α-gadolinium dicarbide
functional: revPBE
spin moment per Gd atom: 6.82 Bohr magnetons

GdB6 (Pm-3m)
functional: vdW-DF-cx
spin moment per Gd atom: 6.78 Bohr magnetons
experiment: ordered moment 6.9 μB (for Gd, neutron diffraction)

K3GdF6 (P21/c)
functional: vdW-DF2
spin moment per Gd atom: 6.80 Bohr magnetons